Simulation summary

Calculations on Cu6InSn (space group P4/mmm, #123) ((001) plane strained biaxially by -0.5%) with PBE+D3(BJ) yield an average volume per atom of 14 Å³ per atom.
With PBEsol, we obtain for La2BiSb3 (space group Aem2, #39) a distance from lanthanum to the furthest atom in its first coordination sphere of 3.509 Å.
Calculations on lanthanum scandate (space group P3m1, #156) (P = 3 GPa) with GW (G0W0@PBE) (remark: doubtful: the step to a band edge, which was taken from another method's bands, may not hold here) yield a calculated smallest direct gap of 5.712 eV. As measured, LaScO3 (Pnma) at ambient pressure has a band gap of 6.0 eV (onset of optical conductivity).
With PET-OMat-S (machine-learned potential), we obtain for Nb3W4 (space group Cm) (+1.5% shear strain between [010] and [001]) a strain-induced change in total energy of 1.038 meV atom⁻¹ and a shearing stress (τ) of 1.302 GPa.
With PBE, we obtain for Fe8Co7Ni (space group P4/mmm) a lattice parameter along the a axis of 2.848 Å, a c of 22.73 Å, a theoretical density of 8.270 g/cm^3, an average nearest-neighbor distance of 2.461 Å, a minimum first-shell coordination distance d_min of Ni of 2.472 Å and a distance from nickel to the furthest atom in its first coordination sphere of 2.472 Å.
Calculations on CsAg3S2 (space group C2/m) with HSE06 yield a calculated smallest direct gap of 1.382 eV.
Calculations on vacancy-ordered double perovskite cesium hexabromostannate with PBEsol (remark: doubtful) yield a hole effective mass (harmonic mean over directions) of 1.119 m_0.
Calculations on BiSb3Se6 (space group R3m, #160) with PBE+D3(BJ) yield a lattice parameter along the a axis of 4.054 Å, a c of 56.28 Å, a theoretical density of 6.517 g/cm^3, an average nearest-neighbor distance of 2.850 Å, a minimum first-shell coordination distance d_min of Se of 2.804 Å and a distance from selenium to the furthest atom in its first coordination sphere of 3.055 Å.
Calculations on CdZnS2 (space group P-4m2, #115) with PBE (remark: doubtful: it includes the strain energy of another functional's geometry) yield a total energy with respect to the Pm structure of -10.97 meV atom⁻¹.
With SCAN, we obtain for HfTa (space group P4/mmm, #123) a density of electronic states g(E) within roughly 0.2 eV on either side of the Fermi level of 1.249 states/eV per atom.
With PET-OMat-S (machine-learned potential), we obtain for Au3AgSn4 (space group P2/m) a lowest ω_opt(Γ) (< 0 if imaginary) of 29.02 1/cm.
Calculations on BiCr2FeO6 (space group R3, #146) with r2SCAN yield a largest local spin magnetic moment μ_spin of 4.020 μ_B.
Calculations on Pd2GeSi (space group Pmc21, #26) with SevenNet-0 (machine-learned potential) yield a bulk modulus B of 123 GPa.
Calculations on GeBiSbTe4 (space group R-3m, #166) (P = 4 GPa) with r2SCAN+rVV10 yield a ΔV/V of -8.374 %.
With r2SCAN, we obtain for HfTi7N8 (space group P2/m, #10) (biaxially strained by -1.5% in the (100) plane, cell otherwise fixed) a density of electronic states g(E) within roughly 0.4 eV on either side of the Fermi level of 0.384 states/eV per atom, a strain-induced change in total energy of 10.55 meV atom⁻¹ and a mean in-plane normal stress in the tension-positive convention of -11.71 GPa.
With LDA, we obtain for ScGe2SbSe5 (space group P3m1, #156) a hole effective mass (harmonic mean over directions) of 1.042 m_0.